FeV2O4 [Fd-3m]
functional: BEEF-vdW
lattice constant a: 8.469 Å
lab value: a = 8.47 Å (spinel)

ThOS [No. 129]
functional: DFT-HSE06
volume: 17.6 Å³ per atom
lab value: volume = 17.66 Å³/atom (diffraction)

orthorhombic AlGdO₃
functional: optB88-vdW
formation energy: -3.60 eV per atom
lab value: formation enthalpy = -1785 kJ/mol (perovskite, 298 K)

Ni₃Ce₇ [No. 186]
functional: revPBE+D3
remark: it relaxed far from the starting structure
formation energy: -0.08 eV per atom

cubic perovskite KMnF3 [Pm-3m]
functional: r2SCANh
isotropic shear modulus: 32.5 GPa
isotropic Young's modulus: 84.8 GPa
isotropic Poisson's ratio: 0.306
elastic constant C11: 134 GPa
elastic constant C12: 42.5 GPa
elastic constant C13: 42.5 GPa
lab value: shear modulus = 30.96 GPa (perovskite, single crystal, 298 K, Hill average of single-crystal constants, ultrasonic pulse), Poisson's ratio = 0.294 (cubic perovskite, 298 K, Hill average of single-crystal elastic constants, ultrasonic pulse), C11 = 114.6 GPa (perovskite, single crystal, 298 K, Brillouin light scattering), C12 = 39.7 GPa (perovskite, 293 K, sound velocity)

cochromite (Cr₂CoO₄)
functional: DFT-PBE
computed band gap: 0.54 eV
lab value: band gap = 2.5 eV (single crystal, 10 K, optical conductivity onset from reflectivity)

GdB6 [Pm-3m]
functional: HSE06+D3
isotropic shear modulus: 107 GPa
isotropic Young's modulus: 271 GPa
isotropic Poisson's ratio: 0.262
elastic constant C11: 517 GPa
elastic constant C12: 26.4 GPa
elastic constant C13: 26.4 GPa
lab value: Young's modulus = 209 GPa (polycrystal, 96.7% dense), C11 = 467 GPa (single crystal, 200 K, ultrasonic), C12 = 51 GPa (single crystal, 200 K, ultrasonic)

MgBaF₄ [No. 36]
functional: BLYP, Reuss's bound, as under hydrostatic pressure
bulk modulus: 53 GPa
lab value: bulk modulus = 60.65 GPa (orthorhombic, 293 K, adiabatic, Hill average of single-crystal constants, ultrasonic pulse)

half-Heusler BiPdLa
functional: optB88-vdW
volume: 27.9 Å³ per atom

Re₂C [No. 194]
functional: revTPSS
formation energy: -0.10 eV per atom

HgBa₂S₅ [No. 62]
functional: optB88-vdW
volume: 27.7 Å³ per atom
lab value: volume = 27.67 Å³/atom (293 K, diffraction)

KCu3S2 [C2/m]
functional: DFT-PBEsol
formation energy: -0.49 eV per atom

MnB₄ [No. 14]
functional: vdW-DF-cx
magnetic moment: 0.00 μB per atom

η-carbide-type Ni₂Ti₄O
functional: LAK
formation energy: -1.09 eV per atom

ilmenite FeTiO3 [R-3]
functional: r2SCANh
formation energy: -2.65 eV per atom
lab value: formation enthalpy = -2.5537 eV/atom (ilmenite, 298 K, internally consistent dataset, optimised value)

Pb₂Pd [No. 140]
functional: vdW-DF2
volume: 27.7 Å³ per atom
lab value: volume = 22.95 Å³/atom (diffraction)